Simulation summary

Pb<sub>3</sub>Si (space group P-4m2, tetragonal)
functional: PBEsol
volume: 35.1 Å3/atom

SnPtS4 (space group P2/m)
functional: PBE+D3(BJ)
electron effective mass: 0.48 m₀

Al3PAsSb (space group Imm2), on the lattice of Ga3PAsSb
functional: HSE03
computed minimum direct band gap: 1.676 eV

zinc oxide (space group P4/nmm, tetragonal)
functional: r²SCAN+rVV10
ΔE<sub>f</sub>: -1.21 eV per atom
experimental value: ZnO (hexagonal, P63mc): formation enthalpy = -350.5 kJ/mol (298 K)

BaHfN<sub>2</sub> (space group R3m, rhombohedral), +2.4% equibiaxial strain in (0001)
functional: r2SCAN
volume: 20.5 Å3/atom

Ga<sub>2</sub>NP (space group P-4m2, tetragonal), under uniaxial strain of -2.4% in the [100] direction
functional: PET-MAD-S 1.6 (machine-learned potential)
remark: without LO-TO splitting
highest-frequency Γ mode without LO–TO splitting: 525 1/cm

bcc iron
functional: r2SCAN
near-Fermi-level density of states (DOS, window half-width ≈ 0.2 eV): 0.749 states/eV per atom
mean magnitude of the group velocity on the Fermi surface: 4.411 10⁵ m/s
DOS spin polarization near E<sub>F</sub>: -67.58 %
Hill shear modulus: 66.24 GPa
VRH-averaged elastic modulus E: 177.0 GPa
C11: 228.1 GPa
experimental value: shear modulus = 84 GPa (α, bcc), Young's modulus = 212 GPa (polycrystal, 293 K, flexural resonance), C11 = 226 GPa (α, 298 K)

MnIrNiIn (space group F-43m, cubic)
functional: revPBE
near-Fermi-level density of states (DOS, window half-width ≈ 0.2 eV): 0.604 states/eV per atom
mean magnitude of the group velocity on the Fermi surface: 3.990 10⁵ m/s
DOS spin polarization near E<sub>F</sub>: -25.29 %
largest single-site spin moment (m<sub>max</sub>): 3.588 μ_B

Ba<sub>2</sub>CaSn<sub>3</sub>O<sub>9</sub> (space group Amm2, orthorhombic)
functional: LAK
remark: doubtful: it includes the strain energy of another functional's geometry
ΔE<sub>f</sub>: -2.49 eV per atom

HfNb<sub>2</sub>CN<sub>2</sub> (space group P3m1, trigonal)
functional: PBEsol
volume: 11.0 Å3/atom

Sn<sub>4</sub>S<sub>5</sub>Se<sub>3</sub> (space group R3m, rhombohedral), under uniaxial strain of -2.25% in the [1-100] direction
functional: r2SCAN
electron effective mass: 0.37 m₀

TaNbO<sub>5</sub> (space group Pmc2<sub>1</sub>, orthorhombic), +3% (010) biaxial strain, out-of-plane dimension fixed
functional: RPBE
remark: doubtful
hole effective mass m<sub>h</sub>* harmonically averaged over directions: 4.629 m₀

Sr<sub>2</sub>TiVO<sub>6</sub> (space group P4/mmm, tetragonal), sheared by +0.75% between the [100] and [001] axes
functional: r2SCAN
near-Fermi-level density of states (DOS, window half-width ≈ 0.2 eV): 0.182 states/eV per atom
DOS spin polarization near E<sub>F</sub>: 99.46 %
largest single-site spin moment (m<sub>max</sub>): 0.982 μ_B
elastic strain energy: 0.249 meV per atom
shear stress σ<sub>s</sub>: 0.915 GPa

A15 Nb<sub>3</sub>Ir, +2.4% equibiaxial strain in (001)
functional: PBEsol
elastic strain energy: 27.24 meV per atom
⟨σ<sub>∥</sub>⟩ (tension positive): 10.94 GPa

MgAu<sub>2</sub>SnS<sub>4</sub> (space group I-4, tetragonal)
functional: PBE
volume: 24.2 Å3/atom

SiGe (space group Cm, monoclinic)
functional: PBE
lowest zone-center optical phonon frequency (negative if imaginary): 60.88 1/cm

WSTe (space group P-6m2, hexagonal), 30% unlike-species pairs, P3m1 ordering
functional: PBE+D3(BJ)
volume: 20.5 Å3/atom

Ni<sub>5</sub>Pd<sub>3</sub> (space group I4/mmm, tetragonal), -0.5% equibiaxial strain in (001)
functional: PBE
cell parameter a: 5.272 Å
cell length c: 7.301 Å
D<sub>calc</sub>: 10.03 g/cm³
average nearest-neighbour interatomic distance: 2.609 Å
smallest first-neighbour distance of palladium: 2.609 Å
maximum distance from Pd to its first-shell neighbors: 2.636 Å

HfTiI8 (space group P2), +0.5% uniaxial strain along [100]
functional: PBE+D3(BJ)
volume: 38.1 Å3/atom

Sc<sub>3</sub>Al (space group P6<sub>3</sub>/mmc, hexagonal)
functional: MS2
remark: doubtful: it includes the strain energy of another functional's geometry
ΔE<sub>f</sub>: -0.27 eV per atom

Nb<sub>4</sub>WSi (space group P4/mcc, tetragonal)
functional: PBE
ΔE<sub>f</sub>: -0.06 eV per atom

Zr<sub>2</sub>TiO<sub>6</sub> (space group P-3m1, trigonal)
functional: MACE-MPA-0 (machine-learned potential)
ΔE<sub>f</sub>: -3.27 eV per atom

NaAg3Li4S4 (space group P-43m), +2% biaxial strain in the (001) plane
functional: LDA
computed minimum direct band gap: 1.004 eV

Cu4In3AlO8 (space group P2/m)
functional: PBEsol
volume: 12.7 Å3/atom